Simulation summary

| Formula | Space group | experiment | Functional | Remark | E_form [eV per atom] |
|---|---|---|---|---|---|
| monoclinic HfWO5 | Pm | - | PBEsol | - | -2.68 |
| cubic Sr2ZnReO6 | Fm-3m | - | PBEsol | - | -2.39 |
| orthorhombic B4N3P | Pmm2 | - | PBE+D4 | doubtful: it includes the strain energy of another functional's geometry | -0.52 |
| tetragonal EuAg8P4 | I4/m | - | PBE+U | - | 0.01 |
| rhombohedral Sn5C3Ge2 | R3m | - | PBEsol | - | 0.64 |
| trigonal Cs2MnPtI6 | P-3m1 | - | PET-OMat-S (machine-learned potential) | - | -0.86 |
| tetragonal CuSnO2 | P4/nmm | - | LDA | - | -1.05 |
| rock salt PbTe | Fm-3m | formation enthalpy -70.6 kJ/mol, or -0.366 eV per atom (at 298 K) | RPBE | - | -0.43 |
| PdRuGeSi | Pmn21 | - | PET-OMat-S (machine-learned potential) | - | -0.46 |
| monoclinic MgCdZnO3 | Cm | - | SevenNet-l3i5 (machine-learned potential) | - | -1.67 |
| monoclinic CoPt3Si4 | Pm | - | PBE | - | -0.66 |
| orthorhombic PdPtSi2 | Pmc21 | - | SevenNet-l3i5 (machine-learned potential) | - | -0.61 |